| compound | symmetry | case | expt. | method | remark | highest phonon wavenumber at q = 0 (without LO–TO splitting) [cm^-1] |
|---|---|---|---|---|---|---|
| cubic ZnIr2Ga | Fm-3m, No. 225 | - | - | AM05 | without LO-TO splitting | 228 |
| rhombohedral SrHfO3 | R-3c, No. 167 | - | - | r2SCAN | without LO-TO splitting | 825 |
| tetragonal Rb2TeBr4 | I4/mmm, No. 139 | - | - | r2SCAN | without LO-TO splitting | 156 |
| trigonal AlB5N6 | P3m1, No. 156 | - | - | r2SCAN | without LO-TO splitting | 1267 |
| orthorhombic Al4PtNi | Cmmm, No. 65 | - | - | EAM (force field) | doubtful: it relaxed to a cell whose proportions differ from the given one's by over 8%; without LO-TO splitting | 315 |
| B1 InSe | - | uniaxial [001] strain of +2% | unstrained InSe (gamma (layered), R3m): highest zone-centre phonon 227 cm⁻¹ (Raman) | PBEsol | without LO-TO splitting | 110 |
| orthorhombic V2NiSi2 | Immm, No. 71 | - | - | PET-OMat-S (machine-learned potential) | without LO-TO splitting | 534 |
| monoclinic Sr3CoO6 | C2/m, No. 12 | same cell size and shape as Ba3CoO6 | - | SevenNet-0 (machine-learned potential) | without LO-TO splitting | 522 |